DFT results

Within ADP (force field), bcc copper (at 9 GPa) is found to have a mean atomic volume of 11.1 Å³ per atom. As measured, Cu (Fm-3m) at ambient pressure has a volume of 11.50 Å³/atom (diffraction).
Within GGA-PBEsol, monoclinic ZrS2 (zirconium(IV) sulfide) (P2_1/c) (+1.2% biaxial strain in the (001) plane) is found to have a lattice constant a of 6.116 Å, a lattice constant b of 6.422 Å, a lattice parameter c of 6.232 Å, a theoretical density of 4.278 g/cm³, a nearest-neighbor distance averaged over all atoms of 2.536 Å and a shortest bond length from Zr to its first coordination sphere of 2.500 Å. Measurements on unstrained ZrS2 (hexagonal, P-3m1) find a density of 3.87 g/cm³.
Within SCAN, orthorhombic Ca2HfO4 (Pbam) is found to have a hole effective mass (harmonic mean over directions) of 1.515 m_e.
tetragonal BaAl2ZrO6 (P4/mmm) was studied in GGA-PBEsol, where its ΔH_f equals -2.98 eV per atom.
PdNi2Si3 (P4mm) was studied in SevenNet-l3i5 (machine-learned potential), where its ΔH_f equals -0.45 eV per atom.
SiC3 (P-4m2) (+3% biaxial strain in the (001) plane) was studied in Tersoff (force field), where its strain energy equals 126.7 meV atom⁻¹ and its average in-plane stress (σ_xx + σ_yy)/2 (tensile > 0) equals 47.03 GPa.
A sheet of ZrTe2 (-0.5% uniaxial strain along a shortest lattice vector) was studied in GGA-PBE, where its workfunction equals 4.88 eV.
Hg2Co2OF6 (I41/amd) was studied in PBE+U, where its ΔH_f equals -1.90 eV per atom.